DFT results

compound, symmetry, system, measured, functional, result
1T-rhodium ditelluride, "P-3m1, #164", -, -, DFT-r2SCAN, shear modulus 17 GPa; Young's modulus 47 GPa
orthorhombic HoMnO3 (holmium manganite), "Pnma, #62", -, HoMnO3 (P63cm): volume = 12.43 Å³/atom (diffraction), r2SCAN+U, volume 11 Å³/atom
monoclinic manganese platinum oxide (MnPtO4), "P21/c, #14", -, -, DFT-r2SCAN, shear modulus 120 GPa; Young's modulus 308 GPa
monoclinic thallium hafnium selenide (Tl2HfSe3), "P21/m, #11", (10-1)-oriented surface, -, r2SCAN+rVV10, surface energy 0.3 J/m2